DFT results

With GGA-PBE, we obtain for tetragonal Hf₃GeO₈ (space group P4/mmm) a unit cell dimension a of 3.557 Å, a unit-cell parameter c of 10.05 Å, a density of 9.611 g/cc and an average nearest-neighbor distance of 2.171 Å.
Calculations on alpha-NiS (space group P63/mmc) (-1.5% uniaxial strain along [1-100]) with LDA yield an atomic volume of 12.5 A^3/atom. In the lab, unstrained NiS (P63/mmc) shows a volume of 13.71 Å³/atom (300 K, diffraction).
With PBE+SOC, we obtain for a 2D form of CuGaTe₂ (copper gallium ditelluride) (remark: doubtful) a work function φ of 5.06 eV.
With PBE+U, we obtain for monoclinic GdVO₃ (space group P2₁/c) a largest local magnetic moment (spin contribution) of 6.840 μB.
Calculations on spinel zinc indate (space group Fd3̄m) (uniaxially strained by -1% along [110]) with GGA-PBEsol yield an atomic volume of 12.7 A^3/atom.
Calculations on tetragonal LiCuS (space group P4̄2m) with GGA-PBEsol (remark: doubtful) yield a one-third of the trace of the high-frequency dielectric tensor of 8.361.
With GGA-PBE, we obtain for rhombohedral PbCdSe₂ (space group R3m) an atomic volume of 34.9 A^3/atom.
With PET-OMat-S (machine-learned potential), we obtain for sphalerite zinc telluride (+0.8% isotropic strain within the (001) plane) (remark: without LO-TO splitting) a highest-frequency Γ mode without LO–TO splitting of 164 cm-1. In the lab, unstrained ZnTe (zinc blende, F-43m) shows a highest zone-centre phonon of 177 cm⁻¹ (single crystal, 300 K, off-resonance Raman).
With LAK, we obtain for trigonal PtSeTe (space group P3m1) (at 3 GPa) a N(E_F) of 0.291 states/eV per atom.
With LDA, we obtain for rhombohedral Bi₃SbTe₆ (space group R3m) an atomic volume of 32.7 A^3/atom.
With GGA-PBE, we obtain for Ba4HfZr3O12 (space group Im-3m) an electron band mass of 0.48 m₀.
Calculations on trigonal Zr₆CN₅ (space group P3̄m1) with PET-MAD-S 1.6 (machine-learned potential) yield an atomic volume of 12.3 A^3/atom.
With HSE06@PBE, we obtain for a 2D form of BiSbSTe₂ a calculated minimum direct energy gap of 1.383 eV.
With GGA-PBEsol, we obtain for monoclinic Bi₃SbSeTe₅ (space group Cm) (remark: doubtful: the gap is so narrow that the bands may be crossed or inverted) a calculated minimum direct energy gap of 0.137 eV.
Calculations on TaAs (space group I41md) (-2.25% biaxial strain in the (001) plane) with r²SCAN yield an atomic volume of 17.0 A^3/atom.
Calculations on TaSiC2 (space group P63mc) (P3m1 order with 50% unlike pairs) with GGA-PBE yield a relative energy vs. the P3m1 ordering with 25% heteroatomic pairs of 85.64 meV/atom.
With SevenNet-l3i5 (machine-learned potential), we obtain for rhombohedral ordered Mg₀.₅Hg₀.₅Te (space group R3m) a wavenumber of the lowest-lying optical phonon at the Brillouin zone centre (negative if imaginary) of 28.08 cm-1.
With GGA-PBE, we obtain for orthorhombic TiW (space group Cmmm) (+3% isotropic strain within the (010) plane) a unit cell dimension a of 3.268 Å, a unit-cell edge length b of 4.415 Å, a unit-cell parameter c of 4.619 Å, a density of 11.55 g/cc, an average nearest-neighbor distance of 2.746 Å and a shortest center-to-vertex distance in the W coordination polyhedron of 2.746 Å.
With PW91, we obtain for cubic MnNiO₂ (space group Fd3̄m) (remark: not the ground state) a magnetic moment per atom of 1.57 μ_B/atom.
With PBE+U, we obtain for Li3Cr2NiO6 (space group C2/m) a largest local magnetic moment (spin contribution) of 2.810 μB.
Calculations on AgCu7O4 (space group R-3m) with GGA-PBEsol yield a single-crystal elastic constant C33 of 107.8 GPa, a single-crystal elastic constant C44 of 4.61 GPa, a Poisson's ratio from the Hill-averaged bulk and shear moduli of 0.480 and a polycrystalline longitudinal sound velocity of 4.324 km s⁻¹.
With rVV10, we obtain for rhombohedral SnHgSeTe (space group R3m) a wavenumber of the lowest-lying optical phonon at the Brillouin zone centre (negative if imaginary) of 57.39 cm-1.
Calculations on TiWC (space group P3m1) with GGA-PBEsol yield a N(E) within ~0.2 eV of E_F of 0.344 states/eV per atom, an average Fermi velocity of 2.223 10⁵ m/s, a Voigt–Reuss–Hill shear modulus of 125.1 GPa, a VRH Young's modulus of 322.9 GPa, a single-crystal elastic constant C11 of 475.1 GPa and a single-crystal elastic constant C12 of 171.3 GPa.
Calculations on tetragonal Ni₆PbO₈ (space group I4/m) with PBE+U yield a magnetic moment per atom of 0.00 μ_B/atom.